DFT results

Gd₃Ga₅O₁₂ garnet; rVV10; spin magnetic moment of Gd 6.83 μB
GdRu2 [P63/mmc]; r2SCAN0; spin magnetic moment of Gd 7.36 μB; spin magnetic moment of Ru 1.27 μB
GdVO4 [I41/amd]; DFT-HSE06; spin magnetic moment of Gd 6.89 μB
CaC2-type GdC₂; vdW-DF-cx; spin magnetic moment of Gd 6.82 μB
GdN [Fm-3m]; DFT-PBE; spin magnetic moment of Gd 6.87 μB [experiment: GdN (Fm-3m): ordered moment = 7 μB (film, 79.4 nm, for Gd, SQUID saturation magnetisation)]